Simulation summary

Ga<sub>4</sub>GeSe<sub>4</sub> (Pa-3, #205); r2SCAN, on the structure from HSEsol, of the electrons alone, at long wavelengths; n<sub>r2SCAN</sub> 2.972; birefringence Δn (r2SCAN) 0.000
ordered CuGa<sub>0.5</sub>Al<sub>0.5</sub>O<sub>2</sub> (R-3m, #166), temperature: 300; r²SCAN; largest eigenvalue of κ<sub>lat</sub> (r2SCAN, phonon BTE, T = 300 K) 63.66 W/(m K); isotopically pure average lattice thermal conductivity at 300 K (r2SCAN, BTE) 39.98 W/(m K); r2SCAN BTE 4ph share of heat-carrying phonon scattering at T = 300 K 10.9 %; r2SCAN BTE mean free path Λ<sub>50</sub> at 50% thermal conductivity accumulation at 300 K 149.8 nm; phononic thermal conductivity κ<sub>ph</sub> parallel to the crystallographic a axis at 300 K from the BTE at the r2SCAN level 27.08 W/(m K); lattice contribution to the thermal conductivity along b at 300 K (Boltzmann transport, r2SCAN meta-GGA) 27.08 W/(m K)
Y5Bi3O12 (I213); r²SCAN; shear modulus G 45 GPa; modulus of elasticity 120 GPa
LiZnSi3N5 (P21); HSE06; computed direct band gap 5.63 eV; density ρ 3.82 g/cm3; ΔE vs. competing phases 68 meV per atom
LaNi<sub>2</sub>As<sub>2</sub> (lanthanum nickel arsenide) (I4/mmm, #139); r2SCAN, from the optical spectrum; plasma frequency of the conduction electrons 4.22 eV
CdGeTe<sub>2</sub> (P3m1, #156); an optimally tuned hybrid (PBE-based, with a spin-orbit correction); computed E<sub>g</sub>^dir − E<sub>g</sub> (optimally tuned hybrid) 0.31 eV
Zn5O8H8Br6 (P-1); r2SCAN+rVV10 with independent particles and HSE06's gap, at 589 nm; birefringence Δn at 589 nm for a photon energy below the direct gap 2.245; refractive index at 589 nm (for photon energies below the direct gap) 2.70
Ag<sub>2</sub>BiNi<sub>2</sub>V<sub>3</sub>O<sub>12</sub> (I4<sub>1</sub>/acd, #142); r2SCAN+U; shear modulus G 43 GPa; modulus of elasticity 116 GPa
ordered Ga<sub>1.25</sub>Al<sub>1.75</sub>O<sub>4</sub> (R3m, #160), (01-15) facet; r²SCAN; E<sub>surf</sub> 1.2 J/m²
Ag4Cd4Ga3AlTe6Se6 (P2); r²SCAN; shear modulus G 16 GPa; modulus of elasticity 44 GPa
SrS<sub>2</sub>O<sub>6</sub> (R-3m, #166); HSE06; computed band gap 6.5 eV
In<sub>3</sub>AsTe<sub>2</sub> (P-3m1, #164); r2SCAN+rVV10; formation energy per atom -0.3 eV per atom
anatase-type SnO2 (I41/amd), temperature: 300; Boltzmann equation in PET-MAD, on a structure that the potential relaxed and DFT didn't; κ<sub>C</sub>/(κ<sub>P</sub> + κ<sub>C</sub>) at 300 K (phonon BTE, ML potential) 1.29 %; MLIP-BTE ratio of four-phonon to total scattering for heat-conducting modes at T = 300 K 6.5 %; thermal-conductivity-weighted median phonon mean free path at 300 K from the BTE with a machine-learning interatomic potential 51.1 nm; lattice thermal conductivity κ<sub>a</sub> at 300 K (Boltzmann transport, ML potential) 24.93 W/(m K); κ<sub>L</sub> along b at 300 K (BTE, MLIP) 24.93 W/(m K); phonon thermal conductivity along the c axis at 300 K from the BTE with an ML potential 19.42 W/(m K) [experiment: SnO2 (P42/mnm): thermal conductivity 98 W/(m K) (along c, 300 K); SnO2 (rutile, P42/mnm): thermal conductivity 55 W/(m K) (in the basal plane)]
WSeS (P-6m2, #187), temperature: 300; r2SCAN+rVV10; largest principal value of the lattice thermal conductivity tensor at 300 K from r²SCAN with van der Waals interactions 108.6 W/(m K); isotopically pure average lattice thermal conductivity at 300 K (r2SCAN, BTE) 89.28 W/(m K); r2SCAN BTE 4ph share of heat-carrying phonon scattering at T = 300 K 3.7 %; r2SCAN BTE mean free path Λ<sub>50</sub> at 50% thermal conductivity accumulation at 300 K 285.8 nm; phononic thermal conductivity κ<sub>ph</sub> parallel to the crystallographic a axis at 300 K from the BTE at the r2SCAN level 108.61 W/(m K); lattice contribution to the thermal conductivity along b at 300 K (Boltzmann transport, r2SCAN meta-GGA) 108.61 W/(m K)
Ca2Ga2O5 (Pbca); HSE06; computed band gap 4.9 eV
wolframite-type ScNbO4 (P2/c); HSE06; formation energy per atom -3.2 eV per atom